La2Co17 in R-3m, no. 166 was studied in DFT (r2SCAN), where its ΔEf equals 0.01 eV per atom. Magnéli phase V5O9 in P-1, no. 2 was studied in r2SCAN+U, where its Li intercalation capacity equals 66 mAh/g. Pd2V8O15 in C2/c, no. 15 was studied in DFT (r2SCAN), where its V/N equals 10.2 Å³/atom. Within DFT (r2SCAN), Ti3InO in Pm-3m, no. 221 (remark: the magnetic order is undecided) is found to have a max. atomic moment of 0.62 μ_B, a μ_0M_s of 0.49 T, a magnitude of the spin polarization at the Fermi level of 15 % and an energy gain of the FM state over the most stable alternative spin configuration of 4 meV per magnetic atom. Within hybrid DFT (HSE06), MgHgF4 in P21/c is found to have a computed direct gap Eg^dir of 4.33 eV and a computed band gap including spin-orbit coupling of 4.14 eV. Within DFT (r2SCAN), the (131) ZrInSn surface in Cmcm, no. 63 is found to have a specific surface energy of 1.04 J m-2. Within DFT (r2SCAN), Cu3Mo2O9 in P-1, no. 2 is found to have a V/N of 13.4 Å³/atom. Measurements on Cu3Mo2O9 (Pna21) find a volume of 13.74 Å³/atom (diffraction). the (10-14) YZnGe surface in P63/mmc, no. 194 was studied in DFT (r2SCAN), where its work function Φ equals 3.95 eV. Ti2VO4 in Fdd2 was studied in hybrid DFT (HSE06), where its net magnetic moment μ equals 0.71 Bohr magnetons per atom. Within G0W0 with spin-orbit coupling, Ge2SeS in P21/m, no. 11 is found to have a computed energy gap of 1.71 eV. When Ge2SeS (alloy, Pnma) is measured, the band gap is 1.38 eV (polarised absorption and photoreflectance). Hg3BeS4 in I-42m, no. 121 was studied in DFT (r2SCAN), where its shear modulus μ equals 22 GPa and its Young's modulus equals 60 GPa. CsTe2S4 in P1, no. 1 was studied in hybrid DFT (HSE06), where its computed direct gap Eg^dir equals 2.43 eV and its computed band gap including spin-orbit coupling equals 2.25 eV. the (0001) AlB2-type magnesium diboride surface in P6/mmm, no. 191 was studied in DFT (r2SCAN), where its work function Φ equals 3.59 eV. Within DFT (r2SCAN), Fe2Co2Al7 in R-3m, no. 166 is found to have a net magnetic moment μ of 0.00 Bohr magnetons per atom. Within DFT (r2SCAN), MgAl2GeN4 in Pmn21 is found to have a computed energy gap of 4.08 eV. HfCo2B2 in I4/mmm, no. 139 (compare: mixture) was studied in DFT-LDA, where its volume in the local-density approximation equals 9.65 Å³/atom and its energy of formation ΔEf (DFT-LDA) equals -0.785 eV per atom. CsLiBr2 in P4/nmm, no. 129 was studied in r2SCAN+rVV10, where its mass density equals 3.85 g/cm³, its energy above the convex hull of competing phases equals 1 meV per atom and its cohesive energy equals 3.24 eV per atom. NiGeO2 in P21 was studied in r2SCAN+U, where its ΔEf equals -1.11 eV per atom. the (101) Lu6Ni2Sn surface in Immm, no. 71 (non-spin-polarized) was studied in DFT (PBEsol), where its specific surface energy equals 1.29 J m-2. Within DFT (r2SCAN), MnAl3 in P42/mnm, no. 136 is found to have a max. atomic moment of 1.95 μ_B, a μ_0M_s of 0.00 T, a magnitude of the spin polarization at the Fermi level of 0.00 % and an energy gain of the FM state over the most stable alternative spin configuration of -38.7 meV per magnetic atom. Y2PbTe in R-3m, no. 166 was studied in r2SCAN+rVV10, where its net magnetic moment μ equals 0.00 Bohr magnetons per atom. the (1-12) Zr6ZnO surface in P-1, no. 2 was studied in DFT (r2SCAN), where its specific surface energy equals 1.61 J m-2. Mg30NbVO32 in P4/mmm, no. 123 was studied in r2SCAN+U, where its max. atomic moment equals 2.23 μ_B, its μ_0M_s equals 0.00 T and its energy gain of the FM state over the most stable alternative spin configuration equals -4 meV per magnetic atom. Within DFT (r2SCAN), CrTiO4 in P21/c, no. 14 is found to have a V/N of 9.9 Å³/atom.